Calculated properties

formula; space group; system; method; remark; result; measured
(11-20)-oriented ordered Cd0.25Zn0.75Se0.5Te0.5 surface; P3m1; 6.3 Å film; HSE; -; calculated minimum direct band gap 2.769 eV; -
Pd3PtSe8; C2/m; nanosheet, 1 layer; HSE06+D3(BJ); doubtful: this k-mesh is coarse for a metal; electron affinity 4.73 eV; -
Ru2CoCu4Al; R3m; -; r²SCAN; -; "density of states within about 0.4 eV of the Fermi energy 0.543 states/eV per atom; spin polarization around the Fermi energy -7.31 %; largest on-site spin moment 2.110 Bohr magnetons"; -
Y8Si3Te3Se; R-3m; neutral selenium self-interstitial (Se_i), 30-atom cell; HSE; -; density of states within about 0.4 eV of the Fermi energy 0.273 states/eV per atom; -
ordered InP0.5Sb0.5; P1; bismuth replacing antimony (Bi_Sb) (site 2 of 2), 1 in 9; r²SCAN; -; "unit cell dimension a 6.230 angstrom; unit-cell parameter b 7.607 angstrom; unit-cell edge length c 8.830 angstrom; mean dopant–neighbour distance over the 4 closest atoms 2.882 angstrom; per-atom volume change ΔV/V0 0.450 %"; -
(10-11)-oriented InZn2Ba4 surface; R-3m; 9.8 Å film; r²SCAN; -; workfunction 2.15 eV; -
(0 1 0)-oriented Ga2InSb3 surface; Cmc2_1; 11.4 Å film; GGA-PBEsol; -; electron affinity 4.22 eV; -
In7CdP4As3Sb; P1; close pair; WC; -; calculated highest occupied to lowest unoccupied eigenvalue gap 0.000 eV; -
AlSb; F-43m; lithium replacing aluminum (Li_Al), 1 in 27; HLE16; doubtful; total magnetization of the cell 1.994 Bohr magnetons; -
Ru2CaSr3O9; P2_1/c; -; r2SCAN+D3(BJ); not the ground state; largest on-site spin moment 1.692 Bohr magnetons; ordered moment = 1.77 μB (for Ru, 1.5 K, neutron powder diffraction)
(0 1 0)-oriented In3Se2S2 surface; C2/m; 5.8 Å film; GGA-PBEsol; -; workfunction 5.33 eV; -
(1 0 0)-oriented GaMgNO surface; Pca2_1; 5.6 Å film; SOGGA; -; IP 4.99 eV; -
(1 1 0)-oriented GaCu4Y5 surface; P4/mmm; 9.7 Å film; GGA-PBEsol; -; surface energy per unit area 1.19 J/m²; -
TlCs2Sb; Imm2; -; HLE16; -; calculated band gap 0.64 eV; -
InGa2Al2Sb5; Cm; -; r²SCAN; -; directional harmonic mean hole mass ⟨1/mh*⟩⁻¹ 0.131 m0; -
(1 0 0)-oriented Pt2CoW surface; I4/mmm; 3.8 Å film; GGA-PBEsol; -; "density of states within about 0.2 eV of the Fermi energy 1.248 states/eV per atom; spin polarization around the Fermi energy -9.95 %; largest on-site spin moment 0.916 Bohr magnetons"; -
AlPdMgBa; R3m; -; HSE; doubtful: it includes the strain energy of another functional's geometry; E_f -0.49 eV atom⁻¹; -
Sn3AlAu4Sr2; P-4m2; neutral gold vacancy (V_Au) (site 2 of 3), 30-atom cell; HSE; -; density of states within about 0.4 eV of the Fermi energy 0.373 states/eV per atom; -
(11-20)-oriented CuLuSi surface; P6_3/mmc; 6.1 Å film; N12; doubtful: it includes the strain energy of another functional's geometry; surface energy per unit area 2.00 J/m²; -
Co8Mn3Si5; Pm-3m; iron replacing manganese (Fe_Mn), 1 in 6; r²SCAN; -; substitution energy E_sub 0.25 eV; -
ordered Hf0.5Zr0.25Ti0.25O2; P-42m; vanadium replacing titanium, 1 in 4; SCAN+rVV10; doubtful: it includes the strain energy of another functional's geometry; substitution energy E_sub 2.42 eV; -
NbTi2Si2; P4/mbm; neutral silicon vacancy (V_Si), 30-atom cell; r²SCAN; -; density of states within about 0.4 eV of the Fermi energy 0.592 states/eV per atom; -
Al3Ru2; I4/mmm; niobium replacing ruthenium (Nb_Ru), 1 in 10; MACE-MPA-0 (machine-learned potential); -; substitution energy E_sub 1.63 eV; -
Ta5B2P; Fmmm; -; r²SCAN; -; "unit cell dimension a 8.723 angstrom; unit-cell parameter b 8.723 angstrom; unit-cell edge length c 11.47 angstrom"; -